DFT results

Calculations on a (10-11) slab of Cu3Si2 [R-3m, No. 166] (6.9 Å thick film) with HSE06 yield a theoretical E_gap of 0.0 eV. Calculations on BeZnTe2 [Cm, No. 8] with HSE06 yield a theoretical smallest direct gap of 2.980 eV. With MACE-MPA-0 (machine-learned potential), we obtain for a (101) slab of Hf4CuP [P4/mcc, No. 124] (6.0 Å thick film) a specific surface energy of 1.7 J/m^2. With r2SCAN, we obtain for Ba3Mg2Zn [P4/mmm] a formation energy from the elements of -0.1 eV atom⁻¹. Calculations on the (001) surface of Sr5Sn2 [C2/c] (4.2 Å film) with PBEsol yield a conduction band minimum below the vacuum level of 2.2 eV. With HSE06, we obtain for Ba2InO3F [P4/nmm, No. 129] a theoretical E_gap of 3.6 eV. As measured, it has a band gap of 4.28 eV (powder, diffuse reflectance). With r2SCAN, we obtain for a (010) slab of HgZn3STe3 [Amm2, No. 38] (8.5 Å thick film) a conduction band minimum below the vacuum level of 4.8 eV. With r2SCAN+D3(BJ), we obtain for an ultrathin sheet of ZrPt4S5Se5 [Cm, No. 8] (2L) an average distance from each atom to its closest neighbor of 2.449 angstrom, a geometric thickness (center to center of the outermost atoms) of 8.807 angstrom and an average interlayer spacing of 5.622 angstrom. Calculations on RhPd5 [Cmmm] with r2SCAN yield an average DOS within approximately ±0.2 eV of the Fermi level of 1.946 states/eV per atom. Calculations on the point defect Pb(Ag) in Ag3TaSSe3 [R3m, No. 160] (substituted fraction x = 1/12) with HSE06 yield a theoretical largest energy gap near the Fermi level of 1.510 eV, a theoretical E_LUMO − E_HOMO of 0.817 eV, a net spin magnetic moment per cell of 1 μB and a maximum site-projected spin moment of 0.238 μB. With PBEsol, we obtain for Mg6SiCTe2 [Fm-3m] an orientationally averaged effective hole mass (harmonic average) of 0.233 m_e, a Voigt–Reuss–Hill shear modulus of 34.00 GPa, an E_VRH of 85.14 GPa, a maximum phonon frequency at Γ (simulation cell) of 562.8 cm^-1, a ν_VRH of 0.252 and a longitudinal acoustic velocity (polycrystalline average) of 5.419 km s⁻¹. With r2SCAN+D3(BJ), we obtain for a (010) slab of Sc3As2 [Pnma, No. 62] (3.9 Å thick film) a theoretical E_gap of 0.0 eV. With r2SCAN+rVV10+SOC, we obtain for the point defect Va(S)^× in Pb2STe [P-1, No. 2] (32-atom cell, μi = μi(pure element)) (remark: doubtful: it includes the strain energy of another functional's geometry) an E_f of 2.0 eV. Calculations on RhSeI [P21/m, No. 11] with LDA (remark: doubtful: it relaxed to a cell whose proportions differ from the given one's by over 8%) yield a mean atomic volume of 24 Å³ per atom. Calculations on a (110) slab of LaNi2GeSb [P4/nmm, No. 129] (4.3 Å thick film) with TM (remark: doubtful: it includes the strain energy of another functional's geometry) yield a specific surface energy of 1.4 J/m^2. With r2SCAN, we obtain for a neutral Co vacancy (site 4 of 4) in Ta2NbWCo8 [P3m1] (36-atom cell) an average DOS within approximately ±0.4 eV of the Fermi level of 1.096 states/eV per atom, a degree of spin polarisation around EF of -21.35 %, a net spin magnetic moment per cell of 41.8 μB and a maximum site-projected spin moment of 1.832 μB.